Q: What does PET-MAD-S 1.6 (machine-learned potential) give for orthorhombic RhSbS in Pmn2_1?
A: The G_VRH is 66.19 GPa, the VRH Young's modulus is 168.3 GPa, the Hill-averaged Poisson ratio is 0.272, the longitudinal acoustic velocity (polycrystalline average) is 5.350 km/s, the S-wave velocity of the polycrystalline material is 2.995 km/s and the Debye temperature derived from elastic moduli is 370.3 K.

Q: What does Stillinger-Weber (force field) give for Cd6S2SeTe3 in P3m1 (-0.8% biaxial strain in the (10-10) plane)?
A: The strain-induced change in total energy is 1.117 meV per atom and the ⟨σ_∥⟩ (tension positive) is -0.754 GPa.

Task: estimate the r2SCAN result for tetragonal Ir5CuAl4 in P4/mmm.
Answer: average volume per atom 13.3 Å³ per atom

Task: estimate the PBEsol result for OsGaO4 in P21/c (+1% biaxial strain in the (100) plane).
Answer: density of electronic states g(E) within roughly 0.4 eV on either side of the Fermi level 0.564 states/eV per atom, strain-induced change in total energy 2.502 meV per atom and ⟨σ_∥⟩ (tension positive) 4.021 GPa

Q: What does HSE06+D3(BJ) give for triclinic C13H16Ru in P-1 (8 GPa)?
A: The average volume per atom is 6.5 Å³ per atom.
In the lab, C13H16Ru (P-1) at ambient pressure shows a volume of 8.54 Å³/atom (100 K, diffraction).

Task: estimate the N12 result for rhombohedral TlHF2 in R-3m.
Answer: electron effective mass 0.64 m_e

Task: estimate the rev-vdW-DF2 result for AlGaS2Se in Cmc21 (+0.8% biaxial strain in the (010) plane).
Answer: electron effective mass 0.41 m_e

Q: What does MACE-MPA-0 (machine-learned potential) give for tetragonal CuTlTe2 in P-4m2 (remark: without LO-TO splitting)?
A: The highest Γ-point phonon frequency is 146 cm^-1.

Q: What does r2SCAN give for monoclinic Ba3Ag2P4 in C2/m?
A: The formation energy is -0.84 eV per atom.

Task: estimate the GFN1-xTB (tight binding) result for orthorhombic InAl2As3 in Imm2 (+2% strain along the [001] axis, no transverse cell relaxation).
Answer: strain-induced change in total energy 2.105 meV per atom and uniaxial stress (tension positive) 1.444 GPa

Q: What does PBEsol give for tetragonal ZnBiNO in P4/nmm (12 GPa)?
A: The strong optical absorption onset E_onset at 10 μm⁻¹ is 2.017 eV, the reflectance (589 nm) is 43.05 %, the n(589 nm) is 4.702, the optical extinction coefficient at a wavelength of 589 nm is 0.716, the n(193 nm) is 1.919 and the optical extinction coefficient at a wavelength of 193 nm is 1.727.

Q: What does r2SCAN give for Mg3HgZn2S6 in P1 (P1 order with 50% unlike pairs) (remark: doubtful: it includes the strain energy of another functional's geometry)?
A: The formation energy is -1.18 eV per atom.

Task: estimate the PBEsol result for CoAg4Cu3 in Pm.
Answer: net spin moment 0.00 μB per atom

Q: What does WC give for tetragonal Pd6AuLi in P4/mmm?
A: The density of electronic states g(E) within roughly 0.2 eV on either side of the Fermi level is 1.036 states/eV per atom.

Q: What does HSE06+D3 give for rhombohedral CIn4Cl6O in R3m?
A: The average volume per atom is 31.4 Å³ per atom.

Task: estimate the MVS result for orthorhombic LuScMn4C4 in F222 (+2.4% isotropic strain within the (001) plane).
Answer: density of electronic states g(E) within roughly 0.2 eV on either side of the Fermi level 0.777 states/eV per atom

Q: What does HSE06 give for orthorhombic Hg4SiGe3 in Pmm2?
A: The computed band gap is 0.00 eV.

Task: estimate the AM05 result for tetragonal Cs2CrClBr5 in I4mm (opposite spins on successive (101) layers).
Answer: maximum atom-resolved spin moment 2.262 μ_B

Task: estimate the PET-OMat-S (machine-learned potential) result for TaCoNiAl in F-43m.
Answer: formation energy -0.43 eV per atom

Task: estimate the M06-SX result for orthorhombic C6H11NO2 in Pna2_1 (2 GPa).
Answer: computed band gap 6.93 eV

Q: What does WC give for Cd3In in Pm-3m (+1.6% biaxial strain in the (001) plane) (remark: without LO-TO splitting)?
A: The highest Γ-point phonon frequency is 129 cm^-1.

Task: estimate the rVV10 result for tetragonal SbPSe in P4/nmm.
Answer: formation energy 0.19 eV per atom

Task: estimate the PBEsol+DMFT result for trigonal Cr2Fe in P-3m1.
Answer: maximum dynamically screened moment of a d shell in the paramagnetic state 1.257 μ_B, maximum equal-time d-shell moment 2.100 μ_B and m*/m_band 2.307

Task: estimate the HSE06 result for monoclinic Nb2Mo5 in C2/m (-1.5% isotropic strain within the (001) plane).
Answer: computed band gap 0.00 eV